Sr3PdGa3 (P-1), neutral Ga vacancy (next to 1 Ga and 1 Pd), 28-atom cell
functional: PBEsol
average DOS within approximately ±0.4 eV of the Fermi level: 0.719 states/eV per atom

manganese orthogermanate, film with its surfaces parallel to the (010) planes, about 14 Å thick
functional: HSE06
remark: not the ground state; doubtful
electron affinity (EA): 3.4 eV

monoclinic yttrium silver sulfide YAgS2 (P2/m)
functional: PBEsol
lowest optical phonon frequency at Γ (imaginary shown as negative): 55.68 cm^-1

rhombohedral sodium strontium tin chloride Na2SrSnCl6 (R3), Zn_Na center (site 1 of 2), 1 in 8
functional: HSE06
theoretical largest eigenvalue gap in the neighborhood of the Fermi level: 2.423 eV
theoretical HOMO-LUMO gap: 1.680 eV
M_tot per cell: 1 Bohr magnetons
maximum spin magnetic moment on a single atom: 0.460 Bohr magnetons

CoPt (R3m)
functional: PBEsol
volume per atom: 13 Å^3/atom
expt.: CoPt (P4/mmm): volume = 13.34 Å³/atom (diffraction)

rhombohedral ZnB2CrO6 (R-3), Va_B⁰ center, 40-atom cell
functional: HSE06
average DOS within approximately ±0.4 eV of the Fermi level: 0.000 states/eV per atom
M_tot per cell: 5 Bohr magnetons
maximum spin magnetic moment on a single atom: 1.858 Bohr magnetons

monoclinic hafnium ditelluride (C2/m)
functional: r²SCAN+D3(BJ)
volume per atom: 31 Å^3/atom

(10-11)-oriented hexagonal platinum boride Pt2B surface (P6_3/mmc), 9.8 Å film
functional: HSE06
theoretical band gap: 0.0 eV

(100)-oriented orthorhombic lead tin telluride PbSn2Te3 surface (Immm), 4.5 Å film
functional: HSEsol+SOC
theoretical lowest direct bandgap: 1.139 eV

tetragonal copper titanium telluride CuTi2Te4 (I4_1/amd)
functional: PBEsol+DMFT
largest long-lived d-shell local moment in the paramagnetic state: 0.354 Bohr magnetons
maximum instantaneous local moment of a d shell: 1.583 Bohr magnetons

(11-20)-oriented trigonal titanium tungsten phosphide TiWP2 surface (P-3m1), 11.2 Å film
functional: HSEsol
theoretical band gap: 0.0 eV

CaAu2Al (P63/mmc), Hf substituting for Ca, 1 in 8
functional: mBEEF
average DOS within approximately ±0.4 eV of the Fermi level: 0.361 states/eV per atom